Calculated properties

Calculations on Ag2FeGeSe4 [Pmn21] with r2SCAN yield a 4p-projected electron count per Ge site in the occupied bands of 2.2, a 4p-projected electron count per Se site in the occupied bands of 4.7 and a selenium 4p band centre (filled states only, valence band top at zero) of -3.27 eV.
Calculations on Ca2Co2GaC [Immm] with r2SCAN yield a 3d-projected electron count per Co site in the occupied bands of 7.9, a centre of gravity of the occupied Co 3d states with respect to the Fermi energy of -1.93 eV, a 4s-projected electron count per Ga site in the occupied bands of 1.5, a centre of gravity of the occupied Ga 4s states with respect to the Fermi energy of -6.61 eV, a 4p-projected electron count per Ga site in the occupied bands of 2.8 and a centre of gravity of the occupied Ga 4p states with respect to the Fermi energy of -2.28 eV.
Calculations on Sr5Mg4Zn [P4/mmm] with r2SCAN yield a lightness (L*) of 82, a CIELAB a* of -5, a yellowness (b*) of 1 and a C*ab of 5.
Calculations on C13H15ClN4O3 [P1] with HSE06 yield a calculated band gap Eg of 4.6 eV.
Calculations on C12H14N4O3 [P-1] with r²SCAN+rVV10 yield an avg. Bader charge (C) of 0.36 e, an avg. Bader charge (H) of 0.07 e, an avg. Bader charge (O) of -1.18 e and an avg. Bader charge (N) of -0.44 e.
With r²SCAN+rVV10, we obtain for La4BiSbTe2 [P2/m] an unscreened plasma energy of the conduction electrons of 3.76 eV, a lowest bare plasma energy over all polarisations of 3.68 eV, a lowest plasmon energy of 1.20 eV, an above-plasmon transparency window width of 0.23 eV, a solar absorptivity of the opaque material of 62 % and a daylight transmission at 10 nm thickness of 49 %.
Calculations on ThVO4F [C2/m] with r2SCAN yield a r2SCAN Eg w/o SOC of 3.49 eV.
Calculations on ZrAuAl [P-62m] with r2SCAN yield an electronic DOS at the Fermi energy of 0.28 per eV per atom.
With r2SCAN, we obtain for MgRhGa [I4mm] a lightness (L*) of 72, a CIELAB a* of 3, a yellowness (b*) of -1 and a C*ab of 3.
Calculations on TiAgZn6 [Amm2] with r2SCAN yield a 3d-projected electron count per Ti site in the occupied bands of 3.4, a centre of gravity of the occupied Ti 3d states with respect to the Fermi energy of -1.39 eV, a 4d-projected electron count per Ag site in the occupied bands of 9.9, a centre of gravity of the occupied Ag 4d states with respect to the Fermi energy of -5.41 eV, a 3d-projected electron count per Zn site in the occupied bands of 10 and a centre of gravity of the occupied Zn 3d states with respect to the Fermi energy of -7.73 eV.
Calculations on Ba2SrIn2Bi4 [C2/m] with r²SCAN+rVV10 yield a ρ × λ (worst axis) of 496 ×10⁻¹⁶ Ω m².
Calculations on CaYPt2In4 [Amm2] with r2SCAN yield an imaginary part of the interband dielectric function at 3 eV of 12 and an imaginary part of the interband dielectric function at 5 eV of 6.7.
Calculations on C15H19NO [P-1] with r²SCAN+rVV10 yield a density-of-states mass of conduction electrons of 6.0 mₑ, a NC (300 K) of 3.7e+20 cm^-3, an energy difference between the first and second conduction bands of 0.31 eV, an effective mass of holes of 6.0 mₑ, a DOS effective mass m*_DOS (holes) of 5.3 mₑ and a Nv at room temperature of 3.1e+20 cm^-3.
Calculations on MgFeF4 [Cmmm] with r²SCAN+U yield a Pugh ratio (K/G) of 2.79, a longitudinal speed of sound of 6.56 km/s, a transverse wave speed cT of 3.23 km/s, a mean sound velocity vm of 3.63 km/s, a Debye temperature of 477 K and a glass limit of κ_lat of 1.4 W/(m·K).
Calculations on Hf3Co2Zn3 [P-62m] with r2SCAN yield a B0 of 127 GPa.
With r2SCAN, we obtain for La3Rh3Sn [Cmcm] a minimum Rh–Sn interatomic distance of 2.75 Å and a minimum La–Rh interatomic distance of 2.77 Å.
Calculations on Ca3MgAg4 [P4/mmm] with r2SCAN yield a B0 of 45 GPa.
With r²SCAN+rVV10, we obtain for AsPO4 [Pnma] a 4s-projected electron count per As site in the occupied bands of 1.5, an arsenic 4s band centre (filled states only, valence band top at zero) of -6.57 eV, a 4p-projected electron count per As site in the occupied bands of 1.6, an arsenic 4p band centre (filled states only, valence band top at zero) of -4.15 eV, a 3p-projected electron count per P site in the occupied bands of 1.1 and a phosphorus 3p band centre (filled states only, valence band top at zero) of -5.31 eV.
Calculations on CoIr2 [Immm] with r2SCAN yield a net spin moment of 0.5 μB per atom.
With r2SCAN, we obtain for Na3Mn2NpS6 [C2/m] a magnitude of ms(Mn) with SOC of 4.13 Bohr magnetons, a magnitude of ms(Np) with SOC of 2.79 Bohr magnetons and a total spin magnetization with SOC of 11.87 μB per formula unit.
Calculations on SrV(PO4)2 [C2/m] with r²SCAN+U shifted to the HSE06 gap yield a direct absorption onset at α = 1 μm⁻¹ of 3.90 eV, a calculated excess of the optical onset over the energy gap of 0.76 eV, a direct absorption onset at α = 10 μm⁻¹ of 4.10 eV, a 589 nm absorption coefficient due to k-conserving transitions of 0.00 per μm and an ideal solar cell efficiency for a 0.5 μm thick absorber with direct absorption only of 0.8 %.
Calculations on Sr2Zn2Al [Immm] with r2SCAN yield a ρ × λ (worst axis) of 33.0 ×10⁻¹⁶ Ω m².
Calculations on La7Rh4Ir [Cm] with r2SCAN yield a stiffness coefficient c46 of 1.6 GPa.
With r2SCAN, we obtain for RbV3O6(SeO3)2 [P63] a volume per atom of 14 A^3/atom. In the lab, it shows a volume of 14.05 Å³/atom (293 K, diffraction).
With r2SCAN, we obtain for GdCr2Si2 [I4/mmm] a N_5d(EF) of Gd in states/(eV·Gd atom) of 0.49, a N_4f(EF) of Gd in states/(eV·Gd atom) of 0.036, a N_3d(EF) of Cr in states/(eV·Cr atom) of 0.56 and a N_3p(EF) of Si in states/(eV·Si atom) of 0.21.
With r2SCAN, we obtain for Mg7Ag [I4/mmm] a mean interband ε″ (800–2500 nm) of 47.
With r²SCAN+U, we obtain for MnIn2F6 [P-1] a Pugh ratio (K/G) of 2.22, a longitudinal speed of sound of 4.26 km/s, a transverse wave speed cT of 2.26 km/s, a mean sound velocity vm of 2.52 km/s, a Debye temperature of 313 K and a glass limit of κ_lat of 0.85 W/(m·K).
With r2SCAN, we obtain for IrGa2 [Cmcm] a 5d-projected electron count per Ir site in the occupied bands of 8.0, a centre of gravity of the occupied Ir 5d states with respect to the Fermi energy of -3.30 eV, a 4s-projected electron count per Ga site in the occupied bands of 1.0, a centre of gravity of the occupied Ga 4s states with respect to the Fermi energy of -7.34 eV, a 4p-projected electron count per Ga site in the occupied bands of 2.1 and a centre of gravity of the occupied Ga 4p states with respect to the Fermi energy of -4.52 eV.
With GW (G₀W₀@r²SCAN), we obtain for hexagonal SrNiO3 [P63/mmc] a calculated direct band gap of 2.98 eV, a renormalisation factor Z at the valence-band maximum of 0.68, a renormalisation factor Z at the conduction-band minimum of 0.70, a calculated band-gap energy (incl. SOC) of 2.81 eV and a calculated Eg^dir (with SOC) of 2.98 eV.
With r2SCAN, we obtain for Ga5Bi [Cmmm] a 4s-projected electron count per Ga site in the occupied bands of 1.3, a centre of gravity of the occupied Ga 4s states with respect to the Fermi energy of -5.37 eV, a 4p-projected electron count per Ga site in the occupied bands of 1.8, a centre of gravity of the occupied Ga 4p states with respect to the Fermi energy of -3.99 eV, a 6s-projected electron count per Bi site in the occupied bands of 1.8 and a centre of gravity of the occupied Bi 6s states with respect to the Fermi energy of -10.54 eV.
Calculations on HoRhIn5 [P4/mmm] with r2SCAN yield a stiffness coefficient c11 of 141 GPa, a stiffness coefficient c12 of 41.9 GPa, a stiffness coefficient c13 of 56.4 GPa, a stiffness coefficient c33 of 135 GPa, a stiffness coefficient c44 of 37.3 GPa and a stiffness coefficient c66 of 33.4 GPa.
Calculations on Hf2Fe3Si4 [Cmce] with r2SCAN yield a d ln M/d ln V of 2.62 and a K of 179 GPa.